Computed values

Q: What does PET-OMat-S (machine-learned potential) give for hafnium zirconium molybdenum nitride (HfZrMoN3) in P-3m1?
A: The bulk modulus is 257 GPa.

Q: What does PBE+D3(BJ) give for AlBNSb in P-6m2?
A: The bulk modulus is 75 GPa.

Q: What does PET-OMAD-S (machine-learned potential) give for TaNbC2 in Pmm2?
A: The bulk modulus is 263 GPa.

Task: estimate the DFT-PBEsol result for palladium monoselenide (PdSe) in P6_3/mmc.
Answer: bulk modulus 132 GPa

Task: estimate the PET-OMat-S (machine-learned potential) result for ScNbCo2Bi2 intermetallic in R3m.
Answer: bulk modulus 110 GPa

Task: estimate the PET-OMAD-S (machine-learned potential) result for Zn3S2Te in I-4m2.
Answer: bulk modulus 65 GPa

Q: What does PET-MAD-S 1.6 (machine-learned potential) give for SrMg2Al intermetallic in P4/mmm?
A: The bulk modulus is 32 GPa.

Q: What does DFT-PBEsol give for B2 LiMg?
A: The bulk modulus is 27 GPa.

Q: What does DFT-PBEsol give for beta-MoSi2 in P6222?
A: The bulk modulus is 221 GPa.
Experiment gives MoSi2 (tetragonal, I4/mmm) a bulk modulus of 188.7 GPa (298 K, about 95% dense, 5.966 g/cc).

Q: What does PET-OMat-S (machine-learned potential) give for tungsten monophosphide (WP) in P-6m2?
A: The bulk modulus is 231 GPa.

Task: estimate the DFT-PBE result for L10 AuCu in P4/mmm.
Answer: bulk modulus 141 GPa
Experimentally, AuCu (alloy, Fm-3m) has a bulk modulus of 163 GPa ((C11+2C12)/3 from measured elastic constants).

Task: estimate the SevenNet-l3i5 (machine-learned potential) result for CoNi2O6S in R3.
Answer: bulk modulus 110 GPa

Q: What does GFN1-xTB (tight binding) give for CuAu-ordered GaP0.5As0.5?
A: The bulk modulus is 63 GPa.

Q: What does PET-OMAD-S (machine-learned potential) give for VW2N3 in R32 (R32 order with 58% unlike pairs)?
A: The bulk modulus is 350 GPa.

Task: estimate the DFT (LDA) result for trisodium bismuthide (Na3Bi) in Fm-3m.
Answer: bulk modulus 23 GPa

Q: What does DFT-r2SCAN give for rutile-type iridium(IV) oxide?
A: The bulk modulus is 299 GPa.

Q: What does DFT-PBEsol give for scandium indium aluminum nitride (Sc2InAlN4) in Pmmm?
A: The bulk modulus is 209 GPa.

Q: What does DFT-PBEsol give for chalcopyrite zinc germanium diarsenide in I-42d?
A: The bulk modulus is 68 GPa.

Task: estimate the PET-OMAD-S (machine-learned potential) result for CdCu3S2Se2 in P3m1.
Answer: bulk modulus 73 GPa

Q: What does SevenNet-0 (machine-learned potential) give for AgNiZn intermetallic in P-62m?
A: The bulk modulus is 114 GPa.

Task: estimate the SevenNet-l3i5 (machine-learned potential) result for C2HfSi in P3m1.
Answer: bulk modulus 155 GPa

Q: What does PET-MAD-S 1.6 (machine-learned potential) give for zirconium tantalum carbide (ZrTa4C5) in R-3m?
A: The bulk modulus is 248 GPa.

Task: estimate the SevenNet-l3i5 (machine-learned potential) result for bismuth ruthenium aluminum oxide (Bi2RuAlO6) in R-3.
Answer: bulk modulus 117 GPa

Task: estimate the DFT-PBE result for ordered AlAs0.5Sb0.5 in P3m1.
Answer: bulk modulus 56 GPa